Computed values

Within DFT-LDA, hexagonal ordered Mo0.5W0.5S2 (#187) is found to have a calculated smallest direct gap of 1.548 eV. Measurements on Mo0.5W0.5S2 (alloy, 2H, P63/mmc) find a smallest direct gap of 1.94 eV (80 K, reflectance spectroscopy).

Within GGA-PBE, orthorhombic Zn3Ga (#71) ((001)-plane biaxial strain: +1%) is found to have a longest distance from Ga to its first shell of neighbours of 2.930 Å and a strain normal to the (001) plane of -1.045 %.

hexagonal CaIn2 (#194) ((0001)-plane biaxial strain: -1.2%) was studied in DFT-LDA, where its volume equals 24.7 Å³/atom.

orthorhombic WNbSi4 (#67) was studied in SCAN (remark: doubtful: it includes the strain energy of another functional's geometry), where its formation energy equals -0.35 eV/atom.

tetragonal LuScAl2O6 (#123) was studied in SevenNet-0 (machine-learned potential), where its bulk modulus equals 220 GPa.

orthorhombic CoNiSi2 (#25) (shear strain of +3% between the [001] and [010] directions) was studied in GGA-PBE, where its magnetic moment equals 0.08 μB/atom.

Within r2SCAN meta-GGA, trigonal Cd2HgF6 (#164) ((0001)-plane biaxial strain: -1.5%) is found to have a strain normal to the (0001) plane of 2.184 %.

Within GGA-PBEsol, tetragonal Ti4Nb3Al9 (#123) (under biaxial strain of -3% in the (001) plane, other dimensions fixed) is found to have a density of states within about 0.4 eV of the Fermi level of 0.609 states/eV per atom and a mean in-plane stress, positive in tension of -10.44 GPa.